Lattice constant c: theory against experiment

Fe2Mo3O8 (P63mc). Calculations give 10.06 Å with BLYP, 10.14 Å with PBE0, 9.993 Å with MS2, 9.911 Å with rVV10, 9.806 Å with vdW-DF-cx, 10.11 Å with RPBE, 9.786 Å with PBEsol and 10.14 Å with HSE06. In the lab it is 10.07 Å (single crystal, 300 K, synchrotron single-crystal XRD), 10.053 Å (kamiokite) and 10.054 Å (diffraction).

Ba5V5O14 (P-3m1). Calculations give 12.04 Å with r2SCAN and 12.13 Å with PBE+U. In the lab it is 11.897 Å (powder, Guinier XRD).

PrAl2Si2 (P-3m1). Calculations give 6.769 Å with PBEsol. Measurements give 6.842 Å (X-ray powder diffraction).

U2Cr3Si (P63/mmc). Calculations give 8.053 Å with r2SCAN. Measurements give 8.265 Å (MgZn2 type).